ordered AlAs₀.₂₅Sb₀.₇₅ [I4̄2m, No. 121] by GGA-PBEsol (remark: doubtful) => cell volume per atom 27.6 A^3/atom
Mg₂Ta₂O₇ [Fd3̄m, No. 227] by GGA-PBEsol => cell volume per atom 12.0 A^3/atom
ordered Mg₀.₅Cd₀.₅Se₀.₇₅S₀.₂₅ [Imm2, No. 44] by GGA-PBEsol => cell volume per atom 20.7 A^3/atom
rhombohedral Al₄C₃ by GGA-PBEsol => cell volume per atom 11.5 A^3/atom [measured: volume = 11.42 Å³/atom (diffraction)]
BiScSeTe₂ [R3̄m, No. 166] by DFT-LDA => cell volume per atom 28.9 A^3/atom
VMo₂N₃ [R32, No. 155] by OFR2 => cell volume per atom 9.5 A^3/atom
Ga₄AlAs₃N₂ [C2, No. 5] by r²SCAN => cell volume per atom 17.2 A^3/atom
Cs₂RbMg₃H₉ [R3̄m, No. 166] by GGA-PBEsol => cell volume per atom 15.6 A^3/atom
SrPtO₃ [Imma, No. 74], +1% biaxial strain in the (100) plane by MACE-MPA-0 (machine-learned potential) => cell volume per atom 13.3 A^3/atom
Heusler TiCo₂Sn [Fm3̄m, No. 225] by MACE-MPA-0 (machine-learned potential) => cell volume per atom 13.9 A^3/atom [measured: volume = 13.96 Å³/atom (diffraction)]
V₄GaGe [P4/mmm, No. 123], -2% biaxial strain in the (001) plane by HSE => cell volume per atom 13.1 A^3/atom
MgZnS2 [P-4m2] by r²SCAN => cell volume per atom 21.0 A^3/atom
Mo4SnPN2 [P-6m2] by r²SCAN => cell volume per atom 14.0 A^3/atom
ordered Mg₁.₇₅Zn₀.₂₅Ge [P4̄3m, No. 215] by SCAN => cell volume per atom 20.8 A^3/atom
AlBN₂ [P4̄m2, No. 115], -4.5% uniaxial strain along [100] by r²SCAN => cell volume per atom 7.8 A^3/atom
Ce₆IrO₁₂ [R3̄, No. 148] by GGA-PBEsol => cell volume per atom 14.3 A^3/atom
Ti3RhZn2 [P4mm] by DFT-LDA => cell volume per atom 14.5 A^3/atom
BeMg₃Te₄ [Cm, No. 8] by GGA-PBEsol => cell volume per atom 30.2 A^3/atom
AgCd2InS4 [I-42m], -1.5% biaxial strain in the (001) plane by GGA-PBEsol => cell volume per atom 24.1 A^3/atom
CaMg₅As₄ [P3̄m1, No. 164] by DFT-LDA => cell volume per atom 21.2 A^3/atom
ZrSi₂ [Cmcm, No. 63], -3% biaxial strain in the (001) plane by WC => cell volume per atom 15.7 A^3/atom [measured: unstrained ZrSi2 (Cmcm): volume = 16.71 Å³/atom (diffraction)]
MgLaZn₂Cd [I4̄m2, No. 119] by r²SCAN => cell volume per atom 22.4 A^3/atom
Mo3SnS7Se [P3m1] by GFN1-xTB (tight binding) (remark: doubtful: it relaxed to a cell whose proportions differ from the given one's by over 8%) => cell volume per atom 17.7 A^3/atom
TiWS₂Se₂ [P3̄m1, No. 164], at 6 GPa by rev-vdW-DF2 => cell volume per atom 17.8 A^3/atom
TaCrC [P3m1] by HSE => cell volume per atom 11.6 A^3/atom
CrRu₂Sn [R3̄m, No. 166] by r²SCAN => cell volume per atom 14.8 A^3/atom
CaLa₂Se₄ [Fd3̄m, No. 227] by GGA-PBEsol => cell volume per atom 33.3 A^3/atom
ordered Cd₀.₇₅Zn₀.₂₅S₀.₇₅Te₀.₂₅ [P3m1, No. 156], -1.5% biaxial strain in the (0001) plane by GGA-PBEsol => cell volume per atom 24.9 A^3/atom
VAu₂ [Immm, No. 71] by GGA-PBEsol (remark: not the ground state) => cell volume per atom 15.9 A^3/atom [measured: VAu2 (Cmcm): volume = 15.93 Å³/atom (diffraction)]
YRhAuCd [Pmmm, No. 47] by MACE-MPA-0 (machine-learned potential) => cell volume per atom 19.6 A^3/atom
TlBiF6 [R-3m] by MS0 => cell volume per atom 17.6 A^3/atom
CuSi [Immm] by GAM => cell volume per atom 13.5 A^3/atom